SevenNet-l3i5 (machine-learned potential) predicts that AuTe2I (space group Pmma) (-3% biaxial strain in the (001) plane) has an elastic strain energy of 4.851 meV atom⁻¹ and a mean in-plane normal stress in the tension-positive convention of -0.767 GPa.
LDA gives tetragonal Ti$_2$CS$_2$ (space group I4/mmm) (remark: doubtful: it relaxed to a cell whose proportions differ from the given one's by over 8%) a formation enthalpy of -0.94 eV atom⁻¹.
PET-MAD-S 1.6 (machine-learned potential) gives trigonal Sn$_2$PbSi (space group P3m1) a C$_{44}$ of 15.55 GPa, an isotropic Poisson ratio (VRH) of 0.319, a longitudinal wave velocity of the polycrystalline aggregate of 3.347 km/s, a transverse sound velocity v$_t$ of the polycrystalline aggregate of 1.726 km/s and a θ$_D$ from the mean sound velocity of 180.0 K.
GGA-PBEsol gives GaVC2 (space group P3m1) a formation enthalpy of 0.48 eV atom⁻¹.
vdW-DF predicts that cubic Y$_4$MgZnSe$_8$ (space group F-43m) (under 1 GPa pressure) has a harmonic mean of the directional hole effective masses of 0.445 m_0.
LDA predicts that 4H-SiC (+0.75% isotropic strain within the (0001) plane) has an elastic strain energy of 2.023 meV atom⁻¹ and a mean in-plane normal stress in the tension-positive convention of 4.522 GPa.
LDA gives tetragonal Mn$_2$GaAl$_2$Ge (space group P4mm) a DOS near E$_F$ (about ±0.2 eV) of 0.362 states/eV per atom, a degree of spin polarisation around E$_F$ of -7.16 % and a largest on-site spin moment of 2.236 Bohr magnetons.
r²SCAN predicts that MnCoPd2 (space group Pmmm) has a net magnetization of 0.00 μB per atom.
GGA-PBEsol predicts that rock-salt KI (-1% strain applied along the [110] axis) has a mean atomic volume of 43.0 Å³ per atom. Experimentally, unstrained KI (Fm-3m) has a volume of 43.78 Å³/atom (diffraction).
GGA-PBEsol predicts that cubic BaSnO3 (space group Pm-3m) (started as P4mm) has a compression modulus of 149 GPa. Experimentally, it has a bulk modulus of 146 GPa (cubic, ceramic).
GGA-PBE predicts that tetragonal RbYCr$_2$O$_6$ (space group P4/mmm) (FM ordering) has a unit cell dimension a of 3.896 Å, a c-axis length of 7.424 Å, a D$_{calc}$ of 5.516 g/cm³ and a mean distance to the closest neighbouring atom of 2.055 Å.
GGA-PBE predicts that rhombohedral HfMoCN (space group R3m) has a formation enthalpy of -0.74 eV atom⁻¹.
GGA-PBEsol gives a sheet of InBCO a mean distance to the closest neighbouring atom of 1.881 Å, an out-of-plane distance between the outermost atoms of 3.394 Å, a unit cell dimension a of 2.983 Å and an average of the 4 shortest interatomic distances from the In site of 2.089 Å.
PET-OMAD-S (machine-learned potential) predicts that orthorhombic AlBP$_2$ (space group Amm2) (remark: doubtful: it includes the strain energy of another functional's geometry) has a formation enthalpy of 0.21 eV atom⁻¹.
GGA-PBEsol gives polar orthorhombic ZrO$_2$ a transverse sound velocity v$_t$ of the polycrystalline aggregate of 4.151 km/s and a θ$_D$ from the mean sound velocity of 615.2 K. Experiment gives ZrO2 (phase not stated) a transverse speed of sound of 3660 m/s (ceramic, sample density 5.70 g/cm3).
r²SCAN predicts that t-Te has a mean atomic volume of 35.9 Å³ per atom. As measured, it has a volume of 33.99 Å³/atom (diffraction).
PET-OMat-S+D3(BJ) (machine-learned potential) gives high tridymite (SiO$_2$) (-2.4% isotropic strain within the (0001) plane) an elastic strain energy of 17.48 meV atom⁻¹ and a mean in-plane normal stress in the tension-positive convention of -6.886 GPa.
PET-OMAD-S (machine-learned potential) gives ZrTaTi2Si4 (space group Cmmm) (-1% uniaxial strain along [100]) a mean atomic volume of 15.4 Å³ per atom.
GGA-PBEsol gives hexagonal MnP (space group P6$_3$/mmc) (remark: not the ground state; doubtful: it relaxed to a cell whose proportions differ from the given one's by over 8%) a net magnetization of 0.58 μB per atom. In experiments on MnP (MnP type, Pnma), the saturation moment per atom is 0.645 μB (in a saturating field, ferromagnetic state; metamagnetic below 50 K).
RPBE gives hexagonal IrCuAl$_6$ (space group P-6m2) (under 1.5 GPa pressure) a DOS near E$_F$ (about ±0.2 eV) of 0.334 states/eV per atom.
r²SCAN gives trigonal LiZnMnF$_6$ (space group P321) a net magnetization of 0.45 μB per atom.
GGA-PBE gives orthorhombic CoAg (space group Cmmm) a net magnetization of 0.88 μB per atom.
MACE-MPA-0 (machine-learned potential) gives monoclinic La$_2$NiAlO$_6$ (space group C2/m) a compression modulus of 147 GPa.
GGA-PBEsol gives Ta5Ti2Ru7 (space group P4/mmm) (-0.75% biaxial strain in the (001) plane) a (001) out-of-plane strain of 0.916 %.